Computed values

We ran r2SCAN+rVV10 on orthorhombic silicon disulfide (uniaxially strained by +2.4% along [100]) and found that its strain energy per atom is 0.187 meV per atom and its uniaxial stress σ (positive in tension) is 0.125 GPa.

As measured, unstrained ReO3 (Pm-3m) has a volume of 13.02 Å³/atom (diffraction). We ran r²SCAN on cubic rhenium trioxide (+2.4% (001) biaxial strain) and found that its atomic volume is 14 Å^3/atom.

We ran HSE06@PBE on GaBP2 [P3m1] (+1% (0001) biaxial strain) and found that its calculated min. direct gap is 1.746 eV.

We ran PET-OMat-S (machine-learned potential) on Zn2AuGe [F-43m] and found that its minimum optical phonon frequency ω_min at the Γ point (imaginary modes negative) is 66.02 cm^-1.

When hcp rhenium (-1.2% (0001) biaxial strain) is calculated with PBE, the density of states N(E) averaged over approximately E_F ± 0.2 eV is 0.766 states/eV per atom, the mean magnitude of the group velocity on the Fermi surface is 5.352 10⁵ m/s, the strain energy per atom is 10.10 meV per atom and the mean biaxial stress (tension positive) is -9.421 GPa.

Measurements on SiC (F-43m) find a volume of 10.35 Å³/atom (diffraction). When 3C-silicon carbide [F-43m] is calculated with PET-MAD-S 1.6 (machine-learned potential), the atomic volume is 10 Å^3/atom.

When Zr2VCN2 [I4mm] is calculated with PBEsol (remark: doubtful), the minimum optical phonon frequency ω_min at the Γ point (imaginary modes negative) is 69.65 cm^-1.

In the lab, unstrained Mg2Si (Fm-3m) shows a density of 1.9 g/cm³. In the lab, unstrained Mg2Si (antifluorite, Fm-3m) shows a = 6.338 Å (298 K). We ran r²SCAN on β-magnesium silicide (uniaxially strained by -2.4% along [111]) and found that its cell length a is 6.295 Å, its ρ is 2.043 g/cm³, its average distance from each atom to its closest neighbor is 2.685 Å, its shortest bond length from Mg to its first coordination sphere is 2.685 Å, its longest Mg–X distance (X = first-shell neighbor) is 2.740 Å and its avg. transverse strain ε_T is 0.417 %.

When TiMo2 [I4/mmm] is calculated with PBE, the density of states N(E) averaged over approximately E_F ± 0.2 eV is 0.805 states/eV per atom, the mean magnitude of the group velocity on the Fermi surface is 4.725 10⁵ m/s, the direction-averaged ω_p is 6.118 eV, the ab-plane unscreened plasma frequency is 6.827 eV, the Drude plasma energy ħω_p along the c axis is 4.369 eV and the orientationally averaged ρλ figure of merit is 7.631 10⁻¹⁶ Ω m².

Experiment gives unstrained BN (F-43m) a volume of 5.91 Å³/atom (diffraction). We ran PBEsol on c-boron nitride (uniaxially strained by +2.4% along [001]) and found that its atomic volume is 6 Å^3/atom.

When ordered Mg0.5Zn0.5Se [R-3m] (under +1.12% shear between [11-20] and [0001]) is calculated with GLLB-SC (remark: doubtful), the CBM effective mass is 0.26 m₀.

Experimentally, GaP (sphalerite, F-43m) at ambient pressure has a band gap of 2.24 eV (298 K). We ran GW (G0W0@PBEsol) on zinc-blende GaP [F-43m] (at 0.5 GPa) and found that its calculated band-gap energy is 2.0 eV.

When ordered In0.5Sc0.5N [P-4m2] (keeping the InGaN2 lattice) is calculated with LDA, the minimum optical phonon frequency ω_min at the Γ point (imaginary modes negative) is 129.2 cm^-1, the ε_∞ (isotropic average) is 6.595 and the directionally averaged long-wavelength refractive index is 2.568.

When GaAs (F-43m) is measured, a = 5.654 Å (zinc blende, 300 K) and the density is 5307 kg/m³ (cubic, single crystal). When gallium arsenide (GaAs) is calculated with PBEsol, the cell length a is 5.661 Å, the ρ is 5.296 g/cm³, the average distance from each atom to its closest neighbor is 2.451 Å and the average distance from As to its 4 nearest neighbors is 2.451 Å.

When unstrained SiO2 (P42/mnm) is measured, the optical gap is 8.75 eV (single crystal, 290 K, optical absorption threshold). When beta-cristobalite silica [I-42d] (uniaxially strained by -2% along [001]) is calculated with GW (G0W0@PBE), the calculated min. direct gap is 8.970 eV.

In experiments on MgB2 (P6/mmm), a = 3.086, c = 3.524 Å (powder, 298 K, X-ray diffraction) and the density is 2.57 g/cm³. We ran PBEsol on AlB2-type magnesium diboride and found that its cell length a is 3.061 Å, its unit cell dimension c is 3.507 Å, its ρ is 2.680 g/cm³, its average distance from each atom to its closest neighbor is 2.008 Å, its shortest bond length from Mg to its first coordination sphere is 2.489 Å and its longest Mg–X distance (X = first-shell neighbor) is 2.489 Å.

We ran PET-OMAD-S (machine-learned potential) on Pd2ZrSi2 [I4/mmm] and found that its stiffness matrix element C44 is 71.52 GPa, its Poisson's ratio (Voigt–Reuss–Hill average) is 0.341, its aggregate compressional wave velocity V_P is 5.651 km/s, its v_t (polycrystal) is 2.777 km/s and its elastic Debye temperature θ_D is 372.5 K.

When ScZn [Fd-3m] is calculated with r²SCAN, the density of states N(E) averaged over approximately E_F ± 0.2 eV is 1.447 states/eV per atom, the mean magnitude of the group velocity on the Fermi surface is 2.076 10⁵ m/s, the direction-averaged ω_p is 3.568 eV and the orientationally averaged ρλ figure of merit is 11.78 10⁻¹⁶ Ω m².

In the lab, C (diamond, Fd-3m) shows a Debye temperature of 2240 K (from elastic constants). When lonsdaleite (carbon) [P63/mmc] is calculated with PBEsol, the elastic Debye temperature θ_D is 2240 K.

When ordered Rb0.75K0.25F [Pm-3m] is calculated with PBEsol, the v_t (polycrystal) is 2.047 km/s and the elastic Debye temperature θ_D is 245.3 K.

Experiment gives SrPb (Cmcm) a volume of 35.66 Å³/atom (diffraction). When SrPb [Cmcm] is calculated with PBEsol, the atomic volume is 35 Å^3/atom.

We ran PBEsol on Zn2STe [P3m1] (at 1 GPa) and found that its calculated min. direct gap is 0.245 eV.

We ran r²SCAN on cubic CsSrCl3 [Pm-3m] and found that its formation energy is -2.6 eV/atom.

We ran PBEsol on CoNiGe2 [P4/mmm] (keeping the CoNiSi2 lattice) and found that its average distance from each atom to its closest neighbor is 2.395 Å and its mean bond length between the Ge site and its 14 nearest neighbours is 2.559 Å.

When hafnium silicate (HfSiO4) [I41/amd] (at a pressure of 6 GPa) is calculated with PBE (remark: doubtful), the hole conductivity effective mass (directional harmonic mean) is 2.359 m₀.

When Ag [Fm-3m] is calculated with LDA (remark: doubtful), the density of states N(E) averaged over approximately E_F ± 0.2 eV is 0.252 states/eV per atom.

As measured, CaMg2Sb2 (P-3m1) at ambient pressure has a volume of 28.51 Å³/atom (diffraction). We ran PET-OMAD-S (machine-learned potential) on CaMg2Sb2 [P-3m1] (at a pressure of 2 GPa) and found that its atomic volume is 26 Å^3/atom.

We ran PBEsol on A15 Mo3Ge [Pm-3n] and found that its bulk modulus is 259 GPa.

When TiNb2N3 [P-6m2] is calculated with r²SCAN (remark: without LO-TO splitting), the highest optical phonon frequency at Γ is 621 cm^-1.

We ran BLYP on B2 cobalt aluminide (+2.25% biaxial strain in (111), no Poisson relaxation) and found that its density of states N(E) averaged over approximately E_F ± 0.2 eV is 0.526 states/eV per atom, its mean magnitude of the group velocity on the Fermi surface is 2.843 10⁵ m/s, its direction-averaged ω_p is 3.881 eV, its ab-plane unscreened plasma frequency is 3.880 eV, its Drude plasma energy ħω_p along the c axis is 3.885 eV and its orientationally averaged ρλ figure of merit is 17.08 10⁻¹⁶ Ω m².

We ran PBEsol on ScAl2N3 [P3m1] (uniaxially strained by +2% along [0001]) and found that its atomic volume is 12 Å^3/atom.

We ran SevenNet-l3i5 (machine-learned potential) on magnesium germanium nitride (MgGeN2) [P3m1] and found that its minimum optical phonon frequency ω_min at the Γ point (imaginary modes negative) is 151.3 cm^-1.